First-principles data

NbNi₃ (space group P6₃/mmc)
functional: SevenNet-0 (machine-learned potential)
θ_D from elastic constants: 331.0 K

Ba₃SrCo₂O₉ (space group P3̄m1)
functional: r2SCAN
heat of formation: -2.02 eV per atom

Tl₂PbBr₄ (space group C2/m)
functional: PBEsol
m_e*: 0.26 mₑ

Sr2ZrPd3Sb4 (space group P-4m2)
functional: r2SCAN
heat of formation: -0.86 eV per atom

CoNi3Cu2 (space group P3m1), +1.2% uniaxial strain along [11-20]
functional: r2SCAN
electronic density of states near the Fermi level (within about 0.2 eV): 0.858 states/eV per atom
spin polarization near E_F: -64.51 %
highest spin moment of any atom: 1.923 μ_B

UPt2In (space group I4/mmm), +3% biaxial strain in the (001) plane
functional: HSE06
calculated E_gap: 0.00 eV

NaLuTe₂ (space group P6̄m2)
functional: PET-OMAD-S (machine-learned potential)
average volume per atom: 29.4 Å³ per atom

Sr₆N₂BiP (space group Fm3̄m)
functional: optB88-vdW
remark: doubtful: the gap is so narrow that the bands may be inverted
m_e*: 0.19 mₑ

PtSn₄ (space group Ccce), +0.5% uniaxial deformation along [100]
functional: HSE12
average volume per atom: 23.5 Å³ per atom
measured: unstrained PtSn4 (Ccce): volume = 23.39 Å³/atom (diffraction)

Si2Te (space group Cmcm)
functional: r2SCAN+rVV10
heat of formation: 0.00 eV per atom

MnAl₂TiO₆ (space group R3), (0001) plane strained biaxially by +1%
functional: BLYP+U
remark: not the ground state
highest spin moment of any atom: 4.624 μ_B

MoAg₇ (space group I4/mmm)
functional: PBEsol
remark: not the ground state
cell length a: 5.745 Å